Crystal & Symmetry & System & Method & Calculated band gap [eV] & expt. \\
\hline
Ru4GeSi3 & R3 & on the lattice of Ni4GeSi3 & r²SCAN & 0.20 & - \\
ordered Ge₀.₅Si₀.₅O₂ & P6̄m2, No. 187 & - & PBEsol+D3(BJ) & 4.24 & - \\
yttrium niobate (YNbO₄) & P2₁, No. 4 & -1.6% biaxial strain in the (100) plane & GLLB-SC & 4.73 & unstrained YNbO4 (monoclinic fergusonite, C2/c): band gap 4.55 eV (powder, UV-vis diffuse reflectance) \\
zirconium tetrabromide (ZrBr₄) & P2/c, No. 13 & - & HSE06@PBE & 4.17 & - \\
TaNb₂W₃C₅ & Cm, No. 8 & - & MS2 & 0.00 & - \\
AlBNP & P6̄m2, No. 187 & +1.5% biaxial strain in the (0001) plane, other dimensions held & PBE+D3 & 0.71 & - \\
ordered Mg₀.₅Cd₀.₅S & P3m1, No. 156 & +0.5% uniaxial strain along [1-100] & PBE+D2 & 1.90 & - \\
TiWO5 & Amm2 & +0.8% uniaxial strain along [010] & BLYP & 0.00 & - \\